First-principles data

Within PBEsol, Ge3SiO8 (R-3, #148) (-1.2% equibiaxial strain in (0001)) is found to have an a-axis lattice constant of 6.445 Å, a length of lattice vector c of 8.225 Å, a crystal density of 6.297 g/cc, a mean distance to the closest neighbouring atom of 1.831 Å, a shortest Ge–neighbor distance in the first coordination shell of 1.866 Å and a maximum distance from Ge to its first-shell neighbors of 1.947 Å.
Zr4Nb2CN5 (Pm, #6) was studied in SevenNet-l3i5 (machine-learned potential), where its volume per atom equals 12 Å³ per atom.
Within PBEsol, PbCd2S3 (Cc) (-3.6% uniaxial strain along [010], other dimensions held) (remark: doubtful) is found to have a mh* (harmonic average over directions) of 1.001 m_0 and a strain-induced change in total energy of 8.964 meV/atom.
Within PBE, InGa (R-3m) (remark: doubtful: it includes the strain energy of another functional's geometry) is found to have an energy per atom referenced to the CsCl-type structure of 8.96 meV/atom.
Within PBEsol, Cr2HF (P-4m2, #115) (under an applied pressure of 3 GPa) (remark: not the ground state) is found to have a N(E) within ~0.2 eV of EF of 1.107 states/eV per atom, a ⟨vF⟩ of 1.710 10⁵ m/s, a spin polarisation of the electronic states near the Fermi level of 62.39 % and a maximum spin magnetic moment on a single atom of 1.405 Bohr magnetons.
Measurements on HfN (Fm-3m) find a C44 of 150 GPa (rock salt), a Poisson's ratio of 0.25 (cubic) and a Debye temperature of 291 K (NaCl type, 298 K, diffraction, X-ray Debye-Waller factors). Within PBEsol, rock-salt HfN (Fm-3m) is found to have an elastic stiffness coefficient c44 of 123.9 GPa, a Poisson's ratio (Hill) of 0.256, a longitudinal wave velocity of the polycrystalline aggregate of 6.103 km s⁻¹, an isotropic aggregate VS of 3.495 km s⁻¹ and an elastic-constant Debye temperature TD of 513.0 K.
CdHgZn2S4 (Cm, #8) (-2% equibiaxial strain in (100)) was studied in PET-MAD-S 1.6 (machine-learned potential), where its volume per atom equals 22 Å³ per atom.
WIrO4 (P-42_1m, #113) was studied in HSEsol, where its computed band-gap energy equals 0.0 eV.
Within r²SCAN, GaAlSb2 (C2/m) (-2% biaxial strain in the (001) plane) is found to have a volume per atom of 23 Å³ per atom.
Bi2Sb2SeTe5 (R3m, #160) (-2.25% (0001) biaxial strain, out-of-plane dimension fixed) was studied in PBE+D3(BJ), where its mean distance to the closest neighbouring atom equals 3.010 Å, its shortest Se–neighbor distance in the first coordination shell equals 2.977 Å and its maximum distance from Se to its first-shell neighbors equals 3.041 Å.
ZrTiO4 (I-4m2, #119) (-2% equibiaxial strain in (001)) was studied in PBEsol, where its volume per atom equals 13 Å³ per atom.
Within PW91, B2 BePd (Pm-3m, #221) (remark: doubtful) is found to have a N(E) within ~0.4 eV of EF of 0.342 states/eV per atom.
Within PBE, TiZr2TaSi4 (Pmm2) is found to have a N(E) within ~0.2 eV of EF of 0.538 states/eV per atom.
Within WC, In2ClBr (P4/mmm) is found to have a lowest optical phonon frequency at Γ (imaginary shown as negative) of 19.12 cm^-1.
Within rev-vdW-DF2, GeBi4Te7 (P-3m1, #164) (uniaxial strain ε = +1.2% along [11-20]) is found to have a mh* (harmonic average over directions) of 0.082 m_0, a strain-induced change in total energy of 0.707 meV/atom and a uniaxial tensile stress (negative in compression) of 0.592 GPa.
InGaSb2 (Cm, #8) (Cm configuration) was studied in PBEsol, where its crystal density equals 5.629 g/cc, its mean distance to the closest neighbouring atom equals 2.703 Å, its a-axis lattice constant equals 23.25 Å, its b lattice parameter equals 4.464 Å, its length of lattice vector c equals 7.740 Å and its cell angle beta (conventional cell) equals 109.4 °.
A sheet of As (-1% biaxial strain in its plane) was studied in LDA, where its electron work function equals 4.2 eV.
Within HSE06, a two-dimensional crystal of HfS2 (+0.75% in-plane biaxial strain) is found to have a computed direct band gap of 3.004 eV.
AlB3As4 (P-43m) (-4.5% biaxial strain in the (001) plane) was studied in GW (G0W0@PBEsol), where its computed band-gap energy equals 0.7 eV.
Within CHGNet 0.3.0 (machine-learned potential), CuSn4 (Ccce, #68) (+2% (001) biaxial strain, out-of-plane dimension fixed) is found to have a strain-induced change in total energy of 4.461 meV/atom and a direction-averaged in-plane stress σip (positive for tension) of 1.360 GPa.
MnNiP2S6 (C2, #5) was studied in vdW-DF-cx (remark: doubtful: the gap is so narrow that the bands may be inverted), where its mh* (harmonic average over directions) equals 0.736 m_0.
As measured, YTaO4 (P2/c) has a Young's modulus of 182 GPa (film, nanoindentation). YTaO4 (Cmmm, #65) was studied in MACE-MPA-0 (machine-learned potential), where its G_Hill equals 75.10 GPa, its isotropic Young's modulus in the Voigt–Reuss–Hill (VRH) scheme equals 196.5 GPa, its Poisson's ratio (Hill) equals 0.308, its longitudinal wave velocity of the polycrystalline aggregate equals 6.314 km s⁻¹, its isotropic aggregate VS equals 3.324 km s⁻¹ and its elastic-constant Debye temperature TD equals 463.7 K.
zinc-blende MgSe was studied in r²SCAN+D4, where its static εr equals 7.
PbBi2ZrO6 (R3) was studied in PW91 (remark: doubtful), where its electron effective mass equals 0.83 m_0.
graphite (C) (P63/mmc) (+1% biaxial strain in the (0001) plane) was studied in LDA, where its strain-induced change in total energy equals 6.785 meV/atom and its direction-averaged in-plane stress σip (positive for tension) equals 12.54 GPa.
Mg2Sn2S3Se (Cm, #8) was studied in PBEsol, where its crystal density equals 4.452 g/cc, its mean distance to the closest neighbouring atom equals 2.665 Å, its a-axis lattice constant equals 13.34 Å, its b lattice parameter equals 3.900 Å, its length of lattice vector c equals 6.692 Å and its cell angle beta (conventional cell) equals 98.86 °.
Experiment gives YNbO4 (monoclinic fergusonite, C2/c) a band gap of 4.55 eV (powder, UV-vis diffuse reflectance). YNbO4 (P-4m2, #115) was studied in HSE06, where its computed band-gap energy equals 3.2 eV.
In experiments on LaPb3 (Pm-3m), the volume is 29.52 Å³/atom (diffraction). Within LDA, AuCu3-type LaPb3 is found to have a volume per atom of 28 Å³ per atom.
Li2SrNb2O7 (I4/mmm, #139) (uniaxial strain ε = +1.5% along [001]) was studied in HSE06@PBE, where its computed direct band gap equals 3.950 eV.
Within TPSS, TiMoC (P3m1, #156) (uniaxial strain ε = +1% along [0001]) is found to have a computed band-gap energy of 0.0 eV.
Within PBE, BVSi2 (R3m, #160) (under an applied pressure of 8 GPa) is found to have a relative volume change of -5.078 %.
Within PBEsol, ScInAlGaN4 (Imma, #74) (+1.6% equibiaxial strain in (010)) is found to have an electron effective mass of 0.26 m_0.